DFT results

When Sn7In2 [P-31m, #162] is calculated with GGA-PBEsol, the volume per atom is 26.4 Å^3/atom.
We ran r²SCAN on calcium pyrotantalate [C2/m, #12] and found that its volume per atom is 16.0 Å^3/atom. In the lab, Ca2Ta2O7 (Fd-3m) shows a volume of 12.67 Å³/atom (diffraction).
When Co4Ru2Ni2Si3Ge [Pm, #6] is calculated with PET-OMat-S (machine-learned potential), the volume per atom is 11.7 Å^3/atom.
When Pt4Sr2GeSb3 [P-4m2, #115] is calculated with GGA-PBEsol, the volume per atom is 22.0 Å^3/atom.
When Ag4Pd4Mg [I4/mmm, #139] is calculated with BEEF-vdW, the volume per atom is 17.0 Å^3/atom.
We ran MACE-MPA-0 (machine-learned potential) on IrLi2Na2O4 [C2/m, #12] and found that its volume per atom is 11.8 Å^3/atom.
We ran r²SCAN on Zn3La2Ca [P4/mmm, #123] and found that its volume per atom is 25.9 Å^3/atom.
When Zr2WPdSi4 [Pm] is calculated with GGA-PBEsol, the volume per atom is 15.7 Å^3/atom.